Simulation summary

compound & symmetry & system & theory & remark & result & experiment \\
\hline
KTlS (potassium thallium sulfide) & P2_1/m, no. 11 & - & PBEsol & - & static dielectric constant κ 11.4 & - \\
BeHg3S4 (beryllium mercury sulfide) & I-42m, no. 121 & +0.5% biaxial strain in the (001) plane & HSE06 & without LO-TO splitting & top zone-centre optical mode 489 cm-1 & - \\
intermetallic NiAgGaAl & F-43m, no. 216 & - & PBEsol & - & average volume per atom 13.8 Å³/atom & - \\
silver aluminum sulfide & P-4m2, no. 115 & - & r2SCAN & - & orientationally averaged electronic relative permittivity ε_r,∞ 5.261; polarization-averaged long-wavelength refractive index 2.294; refractive index difference n_e − n_o 0.134 & AgAlS2 (chalcopyrite, I-42d): refractive index = 2.3 \\
intermetallic MgMoAu2 & P4/mmm, no. 123 & - & LDA & - & average volume per atom 16.0 Å³/atom & - \\
Y2In2Se & R-3m & - & PBEsol & - & heat of formation -0.95 eV per atom & - \\
intermetallic Nb2Pd & Fmmm, no. 69 & +1% biaxial strain in the (100) plane, other dimensions held & OFR2 & - & electronic density of states near the Fermi level (within about 0.2 eV) 0.729 states/eV per atom; mean magnitude of the group velocity on the Fermi surface 4.987 10⁵ m/s; strain energy E_s 3.835 meV per atom; mean in-plane normal stress in the tension-positive convention 4.049 GPa & - \\
SnSi3 & R3m & - & PBEsol & - & lowest zone-centre optic mode frequency (negative when imaginary) 47.38 cm-1 & - \\
MgHfGa2 & P4/mmm & - & LAK & - & theoretical band gap 0.00 eV & - \\
ordered MgTe0.25Se0.75 & Pm-3m, no. 221 & +1% biaxial strain in the (111) plane & mBEEF & - & theoretical direct band gap 1.773 eV & - \\
intermetallic HfTaPt10 & C2/m, no. 12 & - & CHGNet 0.3.0 (machine-learned potential) & without LO-TO splitting & top zone-centre optical mode 142 cm-1 & - \\
Sc2SeP & R-3m, no. 166 & - & SCAN+rVV10 & doubtful: it includes the strain energy of another functional's geometry & heat of formation -1.84 eV per atom & - \\
Mg2AuRh & P4/mmm & - & PBEsol & - & electron-phonon resistivity at 300 K 6.7 μΩ cm & - \\
Cd4MgSeTe4 & Imm2, no. 44 & - & r²SCAN+SOC & - & average volume per atom 33.4 Å³/atom & - \\
calcium bromide & Fm-3m, no. 225 & - & M06-SX & - & theoretical band gap 5.19 eV & - \\
polar orthorhombic hafnium oxide & Pca2_1, no. 29 & - & PBEsol & without LO-TO splitting & top zone-centre optical mode 736 cm-1 & HfO2 (P21/c): highest zone-centre phonon = 773 cm⁻¹ (Raman scattering) \\